Computed values

## Ca3S2Se (P-6m2)
HSE06@PBE results
calculated band gap: 2.93 eV

## CrSb2 (Pnnm), on the lattice of NiSb2
DFT (PBEsol) results
mean distance to the nearest neighbour: 2.508 Å
mean distance from the Cr site to its 6 nearest neighbours: 2.557 Å

## γ-GaSe (R3m)
PBE+D3(BJ) results
lattice constant a: 3.780 Å
lattice constant c: 23.80 Å
density: 5.032 g/cm³
mean distance to the nearest neighbour: 2.467 Å
shortest distance from Ga to its first shell of neighbours: 2.451 Å
longest distance from Ga to its first shell of neighbours: 2.483 Å
measured: a = 3.755, c = 23.92 Å (3-layer polytype); GaSe (phase not stated): density = 5.03 g/cm³ (298 K)

## NaTaS3 (R3c)
vdW-DF-cx results
calculated band gap: 0.90 eV

## titanium monoaluminide (P-6m2), -1% (0001) biaxial strain
LAK results
volume: 16.7 Å³ per atom

## Ba2Cl4I2Mg (I4/mmm), at a pressure of 2 GPa
DFT (PBEsol) results
change in volume: -7.346 %

## GeS, sheet, on the lattice of GeSe
DFT (PBE) results
electron affinity: 3.53 eV

## L11 PdPt, -2% (0001) biaxial strain
DFT (PBE) results
calculated band gap: 0.00 eV

## I2Lu (Fm-3m)
WC results
calculated band gap: 0.00 eV

## InGa2As3 (Imm2)
DFT (r2SCAN) results
calculated smallest direct gap: 0.517 eV

## AgO2Y (P63/mmc), -1.5% (11-20) biaxial strain
HSE06@PBE results
calculated smallest direct gap: 4.313 eV

## MgLa2P2Te (P-6m2)
DFT (PBE) results
volume: 34.4 Å³ per atom